DFT results

* CuTi2Sb2P (Cm): HSE06 volume per atom 18.0 Å^3/atom
* TaNbSi (Fmmm): r2SCAN formation energy from the elements -0.62 eV/atom
* ZnZrNi2 (P4/mmm), on the lattice of MgZrNi2: SevenNet-l3i5 (machine-learned potential) lowest Γ-point phonon frequency excluding acoustic modes (imaginary reported as negative) 85.08 cm⁻¹
* AuGaTeSe (I212121): r2SCAN formation energy from the elements -0.31 eV/atom
* Ti3Ru4Al (R-3m): SCAN computed band gap 0.00 eV
* N (C2221), under 2 GPa: HSE06+D3 computed band gap 9.04 eV [observed: N2 (Pa-3): optical gap = 8.5 eV (film, 6 K, VUV absorption)]
* Y2Pt3Zn (R-3m): PBEsol formation energy from the elements -1.03 eV/atom
* rhombohedral BaTiO3, [11-20] axis strained uniaxially by +2.25%: BEEF-vdW volume per atom 13.7 Å^3/atom [observed: unstrained BaTiO3 (R3m): volume = 12.83 Å³/atom (diffraction)]